Simulation summary

Within PBEsol, ZnBeSeTe (R3m, No. 160) (+2% uniaxial deformation along [0001]) is found to have an elastic modulus C33 of 123.0 GPa, an elastic modulus C44 of 29.06 GPa, an energy relative to the unstrained structure of 2.888 meV/atom, a uniaxial stress (tension positive) of 2.251 GPa, a Poisson's ratio (Voigt–Reuss–Hill average) of 0.261 and a polycrystalline P-wave velocity of 4.513 km s⁻¹.
AlInSb2 (P-4m2, No. 115) (-1.5% (001) biaxial strain) was studied in PET-OMAD-S (machine-learned potential), where its V/N equals 31.3 Å^3/atom.
RuO2 (P42/mnm) (+3% biaxial strain in the (001) plane) was studied in PBEsol, where its V/N equals 10.6 Å^3/atom. As measured, unstrained RuO2 (P42/mnm) has a volume of 10.46 Å³/atom (diffraction).
Within PBE0@PBE, 2H-SiC (P6_3mc, No. 186) (under uniaxial strain of +2.4% in the [0001] direction, other dimensions fixed) is found to have a theoretical Eg^dir of 5.873 eV. Experiment gives unstrained SiC (3C, F-43m) a smallest direct gap of 5.8 eV (X5v-X1c critical point transition, assigned with band calculation, reflectivity).
MoTaN2 (P-6m2, No. 187) was studied in PET-OMat-S (machine-learned potential), where its lowest zone-center optical phonon frequency (negative if imaginary) equals 150.0 1/cm.
Within PBEsol, tetragonal PbTiO3 (P4mm) (-1.6% biaxial strain in the (001) plane) is found to have a lowest zone-center optical phonon frequency (negative if imaginary) of 99.28 1/cm, an average lattice thermal conductivity at room temperature of 5.504 W/(m K), a κph(300 K) perpendicular to the c axis of 6.490 W/(m K), a lattice thermal conductivity κL along c at room temperature of 3.533 W/(m K) and an average lattice thermal conductivity of the isotopically pure crystal at room temperature of 5.517 W/(m K). Experiment gives unstrained PbTiO3 (P4mm) a thermal conductivity of 2 W/(m K) (single crystal).
Within r2SCAN, D022 Al3Ti (I4/mmm, No. 139) is found to have a resistivity ρ at 300 K of 9.5 μΩ-cm. When Al3Ti (I4/mmm) is measured, the resistivity is 20 μΩ cm (film, approximate value).
Within PBE, rock-salt KF (under 5 GPa pressure) is found to have a bulk modulus B of 52 GPa. Experimentally, KF (NaCl type, Fm-3m) at ambient pressure has a bulk modulus of 29.3 GPa (mean cation polyhedral modulus, equals crystal's by symmetry).
Y2C (R-3m, No. 166) (-3% (0001) biaxial strain) was studied in PET-MAD-S 1.6 (machine-learned potential), where its V/N equals 22.2 Å^3/atom. Measurements on unstrained Y2C (R-3m) find a volume of 22.71 Å³/atom (diffraction).
rock-salt TaC (Fm-3m) (+1.2% uniaxial strain along [001]) was studied in MACE-MPA-0 (machine-learned potential), where its V/N equals 11.2 Å^3/atom. As measured, unstrained TaC (Fm-3m) has a volume of 11.04 Å³/atom (diffraction).
zinc-blende InP (under 6 GPa pressure) was studied in LDA (remark: without LO-TO splitting), where its highest Γ-point phonon frequency equals 331 1/cm. Experimentally, InP (zinc blende, F-43m) at ambient pressure has a highest zone-centre phonon of 305 cm⁻¹ (single crystal, 300 K, Raman scattering).
Within PBEsol, AlNbCP (P3m1) (remark: without LO-TO splitting) is found to have a highest Γ-point phonon frequency of 621 1/cm.
Within LDA, AlPdLi2 (F-43m, No. 216) is found to have a bulk modulus B of 81 GPa.
2H-SnS2 (P-3m1, No. 164) (+2% (0001) biaxial strain) was studied in PBEsol on HSE06 bands + SOC, where its isotropically averaged electron mobility μe at room temperature equals 69.83 cm²/(V s), its average in-plane electron mobility at room temperature (strain plane) equals 73.01 cm²/(V s), its mobility of electrons along the normal to the strained plane at room temperature equals 63.45 cm²/(V s), its μh (300 K, directional average) equals 24.86 cm²/(V s), its mean in-plane hole mobility at room temperature (plane of strain) equals 7.244 cm²/(V s) and its μp normal to the strained plane at room temperature equals 60.08 cm²/(V s). In the lab, SnS2 (P-3m1) shows an electron mobility of 18 cm²/(V s) (Hall mobility, n-type).
Within MACE-MPA-0 (machine-learned potential), Nb2TaHfC4 (P4/mmm, No. 123) is found to have a bulk modulus B of 328 GPa.
Within PBEsol, CsCl-type AlRu (-2.25% (111) biaxial strain) is found to have a D(E) averaged from about 0.2 eV below to about 0.2 eV above EF of 0.743 states/eV per atom, a mean Fermi velocity ⟨vF⟩ of 5.824 10⁵ m/s, an orientationally averaged unscreened plasma frequency of 8.091 eV, a Drude plasma frequency for light polarized in the basal plane of 8.167 eV, a bare c-axis plasma frequency ωp,c of 7.936 eV and a ρ × λ (directional average) of 5.416 10⁻¹⁶ Ω m².
MgSiS3 (R-3, No. 148) was studied in PET-OMAD-S (machine-learned potential), where its V/N equals 17.6 Å^3/atom.
GaRuLa (P4/nmm, No. 129) was studied in PBEsol, where its bulk modulus B equals 66 GPa.
CaSTe4 (Cmcm) was studied in MACE-MPA-0 (machine-learned potential) (remark: without LO-TO splitting), where its highest Γ-point phonon frequency equals 283 1/cm.
AuRhMg2 (P4/mmm, No. 123) was studied in LDA, where its V/N equals 15.3 Å^3/atom.
beta-SrCN2 (R-3m, No. 166) was studied in r2SCAN, where its heat of formation equals -1.04 eV atom⁻¹. When SrCN2 (phase not stated) is measured, the formation enthalpy is -72.5 kcal/mol (298 K).
NaNO2 (Imm2) (+1% biaxial strain in the (010) plane, other dimensions held) was studied in r2SCAN, where its energy relative to the unstrained structure equals 0.142 meV/atom and its average of the two in-plane principal stresses (tension taken as positive) equals 0.646 GPa.
Within PBEsol, MgSiNi3 (Pm-3m, No. 221) is found to have a heat of formation of 0.06 eV atom⁻¹.
Al2GaN3 (I4/mmm, No. 139) (-1.5% (100) biaxial strain) was studied in CHGNet 0.3.0 (machine-learned potential), where its V/N equals 8.8 Å^3/atom.